DFT results

DSH run on Sc2S3 (scandium(III) sulfide) in No. 70 finished: computed largest Eg near the Fermi energy = 2.461 eV, computed energy separation between the highest filled and lowest empty states = 2.461 eV; vs observed: band gap 2.78 eV
DFT (r2SCAN) run on Sr2FeNbO6 (strontium iron niobate) in No. 14 (remark: not the ground state) finished: computed largest Eg near the Fermi energy = 0.971 eV, computed energy separation between the highest filled and lowest empty states = 0.971 eV; vs observed: Sr2FeNbO6 (cubic double perovskite, Fm-3m): band gap 2.06 eV
PBE0 run on 4H-tin disulfide in No. 186 finished: computed largest Eg near the Fermi energy = 2.821 eV, computed energy separation between the highest filled and lowest empty states = 2.821 eV; vs observed: band gap 2.22 eV (4-layer polytype, optical absorption)
hybrid DFT (HSE06) run on γ-Y2Si2O7 in P21/c, Sb substituting for Si, 1 in 8 finished: computed largest Eg near the Fermi energy = 2.398 eV, computed energy separation between the highest filled and lowest empty states = 2.043 eV, total magnetization of the cell = 1 Bohr magnetons, largest local magnetic moment (spin contribution) = 0.240 Bohr magnetons
GFN1-xTB (tight binding) run on Zr4SnSe10, 2D form finished: computed largest Eg near the Fermi energy = 0.410 eV, computed energy separation between the highest filled and lowest empty states = 0.410 eV
mBJ run on Mg5Zn3O8 in No. 156 finished: computed largest Eg near the Fermi energy = 3.760 eV, computed energy separation between the highest filled and lowest empty states = 3.760 eV
DFT (r2SCAN) run on MoMnF5 in No. 15, neutral F vacancy defect (Vac(F)) (site 2 of 3), cell size N_atoms = 28 finished: computed largest Eg near the Fermi energy = 0.937 eV, computed energy separation between the highest filled and lowest empty states = 0.937 eV
r2SCAN50 run on TiGeO4 in No. 26, Se-for-O substitution (Se(O)) (next to 2 Ge and 1 Ti), site fraction 1/16 finished: computed largest Eg near the Fermi energy = 6.740 eV, computed energy separation between the highest filled and lowest empty states = 6.740 eV
HISS run on LaBSiO5 in No. 144 finished: computed largest Eg near the Fermi energy = 8.129 eV, computed energy separation between the highest filled and lowest empty states = 8.129 eV
DFT (r2SCAN) run on BeHg3Te4 in No. 215 finished: computed largest Eg near the Fermi energy = 0.457 eV, computed energy separation between the highest filled and lowest empty states = 0.457 eV
hybrid DFT (HSE06) run on K3CoN6O12 in Fm-3, neutral H interstitial, 44-atom cell (remark: doubtful) finished: computed largest Eg near the Fermi energy = 2.672 eV
hybrid DFT (HSE06) run on AgNCO in R-3, As substituting for N, 1 in 12 finished: computed largest Eg near the Fermi energy = 2.122 eV, computed energy separation between the highest filled and lowest empty states = 2.122 eV
DFT (r2SCAN) run on monoclinic zinc tungstate, Si-for-Zn substitution (Si(Zn)), site fraction 1/4 finished: computed largest Eg near the Fermi energy = 2.646 eV, computed energy separation between the highest filled and lowest empty states = 0.314 eV
PBE0 run on TaCl3Br in No. 71, neutral Br self-interstitial (Br(i)), cell size N_atoms = 30 finished: computed largest Eg near the Fermi energy = 2.104 eV, computed energy separation between the highest filled and lowest empty states = 2.104 eV, total magnetization of the cell = 1 Bohr magnetons, largest local magnetic moment (spin contribution) = 0.315 Bohr magnetons
hybrid DFT (HSE06) run on PbSnSSe in No. 166, Al-for-Sn substitution (Al(Sn)), site fraction 1/8 finished: computed largest Eg near the Fermi energy = 0.417 eV, computed energy separation between the highest filled and lowest empty states = 0.000 eV
hybrid DFT (HSE06) run on Zn3Ga2Ge3N8 in No. 81, neutral Ge vacancy defect (Vac(Ge)) (site 2 of 2), cell size N_atoms = 32 (remark: doubtful) finished: computed largest Eg near the Fermi energy = 0.587 eV